Calculated properties

PBE0@PBE gives a (100)-oriented surface of beta-Ga2O3 [C2/m, monoclinic] (film 6.0 angstroms in thickness) an electron affinity χ of 4.05 eV. When it is measured, the electron affinity is 4 eV (single crystal, (100) face, photoemission spectroscopy).
DFT (PBE) gives a (100)-oriented surface of monoclinic Ge4S3Se5 [C2, monoclinic] (film 10.2 angstroms in thickness) an electron affinity χ of 4.33 eV.
DFT (PBEsol) gives a (111)-oriented surface of cubic Mg2OsH6 [Fm-3m, cubic] (film 11.5 angstroms in thickness) an electron affinity χ of 1.96 eV.
HSE06@PBE gives the (11-20) surface of MgZnO2 [R3m] (9.7 Å film) an electron affinity χ of 3.37 eV.
DFT (PBE) gives a (010)-oriented surface of monoclinic Mg2ZnO3 [C2/m, monoclinic] (film 9.1 angstroms in thickness) an electron affinity χ of 3.67 eV.
DFT-LDA gives a (11-20)-oriented surface of trigonal SnSi2Ge3 [P3m1, trigonal] (6.1 Å film with H-terminated surfaces) an electron affinity χ of 3.13 eV.
HSE03 gives a (100)-oriented surface of tetragonal LaCuOSe [P4/nmm, tetragonal] (film 4.0 angstroms in thickness) an electron affinity χ of 2.57 eV.
DFT-LDA predicts that a sheet of CdI2O6 [P212121] (1 layer) has an electron affinity χ of 3.31 eV.
r2SCAN meta-GGA gives a sheet of monoclinic WMoO6 [Pm, monoclinic] (2 monolayers) (remark: doubtful) an electron affinity χ of 8.14 eV.
DFT-LDA predicts that the (11-20) surface of Cd2SeTe [P3m1] (4.4 Å film) has an electron affinity χ of 3.54 eV.
r2SCAN meta-GGA gives a (001)-oriented surface of monoclinic LuGaO3 [C2/m, monoclinic] (film 11.9 angstroms in thickness) an electron affinity χ of 4.41 eV.
r2SCAN+rVV10 predicts that a (010)-oriented surface of orthorhombic PdS2 (film 5.6 angstroms in thickness) has an electron affinity χ of 4.97 eV.
BLYP+D3 predicts that a sheet of monoclinic ZnPS3 [C2/m, monoclinic] (1L) has an electron affinity χ of 3.38 eV.
r2SCAN meta-GGA predicts that a (110)-oriented surface of CsCl-type CsH [Pm-3m, cubic] (film 21.8 angstroms in thickness) has an electron affinity χ of 0.38 eV.
DFT (PBEsol) predicts that the (11-20) surface of BeZn3S3Se [R3m] (7.5 Å film) has an electron affinity χ of 3.41 eV.
HSE06 hybrid DFT predicts that a (100) film of ZrTiO4 (≈10-Å-thick layer) has an electron affinity χ of 3.44 eV.